First-principles data

Formula, Symmetry, Case, lab value, Theory, Remark, Valence band maximum below the vacuum level [eV]
ZnBr2, -, two-dimensional crystal, -, HSE06, -, 7.81
SnS2, Fd-3m, "(001) slab, 10.4 Å thin film", "SnS2 (2H polytype, hexagonal layered, P-3m1): ionisation energy = 6.44 eV (single crystal, (001) face, 300 K, XPS valence band and secondary electron cut-off)", HSE06@PBE, -, 6.59
WSTe, R3m, "two-dimensional crystal, 2-layer", -, PBE0@PBE, doubtful, 3.77
Ga2AsBi, R3m, "(11-20) slab, 4.2 Å thin film", -, LDA, -, 4.97
Sb2SeTe2, -, sheet, -, PBEsol, doubtful, 5.06
TaVO5, P21/m, "(010) slab, 7.4 Å thin film", -, PBEsol, -, 6.66
YbMg2Sb2, P-3m1, "(0001) slab, 22.2 Å thin film", -, PBEsol, 4f levels left out, 3.80
Bi3SbS6, -, two-dimensional crystal, -, PBE, doubtful, 6.13
BAlAsBi, R3m, "(11-20) slab, 5.9 Å thin film", -, MS2, -, 4.53
Bi2Se3, Pnma, "(100) slab, 5.8 Å thin film", -, PBEsol+D3, -, 5.47
Al4SiO8, C2/m, "(001) slab, 14.8 Å thin film", -, PBE, -, 6.50
SnGeSe4, -, two-dimensional crystal, -, PBE, -, 5.71
thortveitite (Sc2Si2O7), C2/m, "(110) surface, 15.1 Å film", -, AM05, -, 7.04
SiSSe, P3m1, "two-dimensional crystal, 2-layer", -, optB88-vdW, doubtful, 6.25
InAlO3, Cc, "(010) slab, 9.1 Å thin film", -, HSE06, "doubtful: the cells may differ in a second way, such as a distortion that only some of them made, so their differences needn't come from the stated change", 7.80
Ge2SSe3, -, two-dimensional crystal, -, r²SCAN, doubtful, 5.73
SnSb2Te4, R-3m, "sheet, 2 layers", -, HSEsol, -, 4.94
Ba2SnO4, -, "(001) film, about 13 Å thick", -, LDA, -, 4.07
Al3As2Sb, Imm2, "(010) surface, 18.8 Å film", -, PBE, -, 4.85
HfSSe, P21/m, "two-dimensional crystal, number of layers: 1", -, HSE06@PBE, -, 6.33
GaAl4As5, Imm2, "(100) slab, 8.0 Å thin film", -, HSE06@PBE, -, 5.69
NaMgAs, P4/nmm, "(001) slab, 14.4 Å thin film", -, PBEsol, -, 3.03
Ge4Se3S, -, sheet, -, PBE, -, 4.58
GeSiO4, P21/c, "(010) slab, 8.7 Å thin film", -, revPBE+D3(BJ), -, 8.35
GeSi3C4, Cm, "(010) slab, 4.3 Å thin film", -, PBE, -, 4.71
InGaP2, P3m1, "(11-20) slab, 6.1 Å thin film", -, HSE06@PBE, -, 5.95
Ga2AsSb, P3m1, "(11-20) slab, 6.3 Å thin film", -, PBE, -, 5.00
CdMnBr4, -, two-dimensional crystal, -, WC, -, 5.90
hexagonal Na3Sb, -, "(0001) slab, 14.3 Å thin film", "Na3Sb (P63/mmc): ionisation energy = 3.1 eV (film, photoelectric threshold energy, photoemission threshold)", PBE+D3(BJ), -, 2.85
WMoS4, Cm, "two-dimensional crystal, number of layers: 1", -, r2SCAN+rVV10, -, 6.02
PtS2, P-3m1, "sheet, 2 layers", -, LDA, -, 5.60
NbVO5, Cm, "(010) slab, 5.6 Å thin film", -, RPBE, -, 6.94